Computed values

Au2PbP2 [Cmcm], neutral vacant Au site (2-fold site), supercell size: 30 atoms, reference: pure elements; LDA (remark: doubtful: it includes the strain energy of another functional's geometry); energy of formation: 1.14 eV
monoclinic Ga2O3(001) slab, thickness t = 11.2 Å; r2SCAN; IP: 7.07 eV
wurtzite BP(10-10) slab [P63mc], thickness t = 8.3 Å; PBE; electron affinity χ: 4.44 eV
Hf2Ti2NbC4N [Imm2]; r2SCAN+rVV10 (remark: doubtful: it includes the strain energy of another functional's geometry); formation energy from the elements: -1.22 eV/atom
RhNiAl2(110) slab [P4/mmm], thickness t = 8.4 Å; PET-OMat-S (machine-learned potential); specific surface energy: 1.57 J m-2
MoSSe [Pm], 2D sheet, 1L; LDA (remark: doubtful); electron affinity χ: 4.35 eV
SnGe2O6(001) slab [C2/c], thickness t = 10.6 Å; HSE06@PBE; calculated electronic band gap: 2.90 eV
Zn3SeTe2 [P3m1]; HSE06@PBE; calculated minimum vertical band gap: 1.472 eV
trigonal Te; PET-OMat-S (machine-learned potential) (remark: doubtful: it relaxed to a cell whose proportions differ from the given one's by over 8%); cell volume per atom: 35.2 Å³ per atom; vs experimental value: volume = 34.00 Å³/atom (diffraction)
SrCuO2 [Cmcm], (001) surface, 6.0 Å film; LDA; density of states within about 0.2 eV of the Fermi energy: 0.724 states/eV per atom
wurtzite ZnS(10-10) slab, thickness t = 13.1 Å; HSE06@PBE; calculated electronic band gap: 3.49 eV; vs experimental value: bulk ZnS (2H, P63mc): band gap = 3.91 eV (2 K, gap at Gamma)
ordered Hf0.5Ti0.5Si(010) slab [Pmc21], thickness t = 10.2 Å; PBE (remark: doubtful: it includes the strain energy of another functional's geometry); specific surface energy: 2.41 J m-2
ordered K0.25Li0.75NbO3 [R3]; LDA (remark: doubtful); conduction-band effective mass: 1.64 m₀
SrLaCuO4(100) slab [I4mm], thickness t = 3.8 Å; LDA (remark: doubtful: the gap is so narrow that the bands may be crossed or inverted); calculated minimum vertical band gap: 0.459 eV
beta-HgS [F-43m], Al substituting for Hg, 1 in 16; PET-OMAD-S (machine-learned potential); energy of substitution: -2.14 eV
Mg2AsBr [R3m]; PBEsol; Hill shear modulus: 9.73 GPa; Hill-averaged Young's modulus: 26.15 GPa; elastic stiffness constant C11: 60.89 GPa; elastic stiffness constant C12: 37.23 GPa; elastic stiffness constant C13: 13.99 GPa
SnSi7 [R3m], neutral H interstitial, 32-atom cell, Sn-rich; LDA (remark: doubtful: it includes the strain energy of another functional's geometry); energy of formation: 0.95 eV
Cd3SSeTe [P3m1], Ga substituting for Cd (site 6 of 6), 1 of 18 replaced; LDA (remark: doubtful: the moment doesn't fit the electron count, so bands are partly filled on this k-mesh); calculated HOMO-LUMO energy gap ΔEHL: 0.000 eV
CuO(101) slab [P42/mmc], thickness t = 7.7 Å; revPBE+D3(BJ); calculated electronic band gap: 0.00 eV
alpha-Al2S3 [P61], Cl substituting for S (site 2 of 3), 1 in 18; PBE; a-axis length: 6.621 Å; lattice constant c: 17.51 Å; average distance from the dopant site to its 3 nearest neighbors: 2.656 Å; relative change in mean atomic volume: 1.347 %
NbWTe4 [Cm]; PBE+D3(BJ); cell volume per atom: 24.7 Å³ per atom
YRu3B2 [P6/mmm], P substituting for B, 16.7% P; r2SCAN; density of states within about 0.4 eV of the Fermi energy: 0.539 states/eV per atom
Ru2HgSi [P4/mmm]; PET-OMat-S (machine-learned potential); softest optical mode frequency at q = 0 (negative if unstable): 78.67 cm⁻¹
ordered Sn0.5Ge0.5 [P3m1], Sc substituting for Sn (site 1 of 4), Sc doping level: 6.25%; PBEsol; calculated HOMO-LUMO energy gap ΔEHL: 0.000 eV
monoclinic NaOH [P21/m], (010) surface, 6.7 Å film; PBE; calculated electronic band gap: 2.67 eV
ordered ZnS0.5Te0.5(11-20) slab [R3m], thickness t = 6.1 Å; PBE0@PBE; electron affinity χ: 3.15 eV
zinc-blende CdTe [F-43m], (110) surface, 4.6 Å film; PBEsol+D3; IP: 5.36 eV; vs experimental value: ionisation energy = 5.8 eV ((110) face)
TiCu2(001) slab [Cmcm], thickness t = 6.5 Å; r2SCAN; specific surface energy: 1.78 J m-2
Sc2GaN3 [P-3m1], (10-10) surface, 10.8 Å film; PBE (remark: doubtful: it includes the strain energy of another functional's geometry); specific surface energy: 2.68 J m-2
Sr2PdO3 [Immm]; r2SCAN; a-axis length: 3.539 Å; lattice parameter b: 4.005 Å; lattice constant c: 12.82 Å; ρ: 6.022 g cm⁻³; mean nearest-neighbour distance: 2.176 Å; shortest interatomic distance: 2.002 Å; vs experimental value: a = 3.544, b = 3.97, c = 12.84 Å (diffraction, on the paper's own axes), density = 6.06 g/cm³ (X-ray density, X-ray powder diffraction)
hcp Pb(10-10) slab [P63/mmc], thickness t = 14.9 Å; LDA; density of states within about 0.2 eV of the Fermi energy: 0.466 states/eV per atom
NaSbSSe [R3m]; PET-OMat-S (machine-learned potential); elastic stiffness constant C44: 19.35 GPa; isotropic Poisson ratio (VRH): 0.267; aggregate compressional wave velocity VP: 3.930 km/s; speed of sound (shear waves, polycrystal): 2.217 km/s; Debye temperature from elastic constants: 251.4 K